First-principles data

HSE06 run on K3NaO(NO2)2 [#71] finished: calculated least direct gap = 1.99 eV, calculated band gap with spin-orbit coupling = 1.99 eV
r2SCAN run on Sr2PtIrO6 [#12] finished: calculated least direct gap = 0.33 eV, calculated band gap with spin-orbit coupling = 0.16 eV
HSE06 run on Ba2NpMoO6 [I4/m] finished: calculated least direct gap = 1.53 eV
HSE06 run on Cs2RbKV2O7 [C2/m] finished: calculated least direct gap = 5.26 eV, calculated band gap with spin-orbit coupling = 5.14 eV
r2SCAN+rVV10 run on K2Ho2PaSe6 [C2/m] (remark: 4f levels left out) finished: calculated least direct gap = 0.80 eV, calculated band gap with spin-orbit coupling = 0.65 eV
HSE06 run on C36H16N4O2 [P-1] finished: calculated least direct gap = 1.16 eV, calculated band gap with spin-orbit coupling = 1.16 eV
r2SCAN run on Eu(OH)Cl [#186] finished: calculated least direct gap = 0.71 eV
HSE06 run on CuAl3P2Se2 [P-4m2] finished: calculated least direct gap = 1.91 eV, calculated band gap with spin-orbit coupling = 1.90 eV
HSE06 run on Y3BiO7 [#2] finished: calculated least direct gap = 3.16 eV, calculated band gap with spin-orbit coupling = 3.09 eV, calculated least direct gap with spin-orbit coupling = 3.20 eV
r2SCAN+rVV10 run on Cs3Na2NpCl9 [P-3m1] finished: calculated least direct gap = 1.46 eV, calculated band gap with spin-orbit coupling = 1.36 eV
HSE06 run on AcMgReO6 [#149] finished: calculated least direct gap = 3.39 eV, calculated band gap with spin-orbit coupling = 3.18 eV, calculated least direct gap with spin-orbit coupling = 3.26 eV
HSE06 run on Tl3ReClF6 [#127] finished: calculated least direct gap = 3.56 eV
HSE06 run on NiCo2O4 [Imma] finished: calculated least direct gap = 3.37 eV
HSE06 run on AuSnAsTe3 [P21/m] finished: calculated least direct gap = 0.86 eV, calculated band gap with spin-orbit coupling = 0.55 eV, calculated least direct gap with spin-orbit coupling = 0.76 eV
r2SCAN+rVV10 run on C6H10N3O11P2Tb [#15] (remark: 4f levels left out) finished: calculated least direct gap = 3.78 eV
HSE06 run on Na2Sc2NpS6 [#12] finished: calculated least direct gap = 2.98 eV
HSE06 run on K2Zn3F8 [#12] finished: calculated least direct gap = 6.90 eV, calculated band gap with spin-orbit coupling = 6.68 eV
HSE06 run on Cu2SnS3 [#44] finished: calculated least direct gap = 0.48 eV, calculated band gap with spin-orbit coupling = 0.48 eV, calculated least direct gap with spin-orbit coupling = 0.48 eV
HSE06 run on Cu2FeF9 [#164] finished: calculated least direct gap = 3.10 eV
HSE06 run on Rb2ZrI4Br2 [I4/mmm] finished: calculated least direct gap = 2.65 eV, calculated band gap with spin-orbit coupling = 2.49 eV, calculated least direct gap with spin-orbit coupling = 2.49 eV
HSE06 run on LuFe2O4 [#6] finished: calculated least direct gap = 1.58 eV; vs lab value: LuFe2O4 (R-3m): band gap = 0.5 eV (optical spectroscopy)
HSE06 run on Zr2ON2 [P1] finished: calculated least direct gap = 2.95 eV, calculated band gap with spin-orbit coupling = 2.87 eV
HSE06 run on RhI3 [#12] finished: calculated least direct gap = 2.01 eV, calculated band gap with spin-orbit coupling = 1.51 eV, calculated least direct gap with spin-orbit coupling = 1.59 eV; vs lab value: optical gap = 1.2 eV (powder)
HSE06 run on Fr2NaAs [P63/mmc] finished: calculated least direct gap = 0.45 eV, calculated band gap with spin-orbit coupling = 0.24 eV, calculated least direct gap with spin-orbit coupling = 0.35 eV
r2SCAN+U+rVV10 run on TiVBr6 [P-31m] finished: calculated least direct gap = 0.99 eV
r2SCAN+U run on La2CuIrO6 [#12] finished: calculated least direct gap = 0.36 eV
HSE06 run on Rb2CoF4 [#139] finished: calculated least direct gap = 5.10 eV
r2SCAN run on AgOs(PO4)2 [#12] finished: calculated least direct gap = 0.71 eV, calculated band gap with spin-orbit coupling = 0.61 eV
r2SCAN+rVV10 run on MgSb2F8 [#12] finished: calculated least direct gap = 4.46 eV, calculated band gap with spin-orbit coupling = 4.40 eV
HSE06 run on CaZn2(AsO4)2 [#2] finished: calculated least direct gap = 4.99 eV, calculated band gap with spin-orbit coupling = 4.94 eV
HSE06 run on Ag2CdSnSeS3 [#8] finished: calculated least direct gap = 1.13 eV, calculated band gap with spin-orbit coupling = 1.12 eV, calculated least direct gap with spin-orbit coupling = 1.12 eV
HSE06 run on WO(P2O7) [#12] finished: calculated least direct gap = 3.62 eV, calculated band gap with spin-orbit coupling = 3.61 eV, calculated least direct gap with spin-orbit coupling = 3.61 eV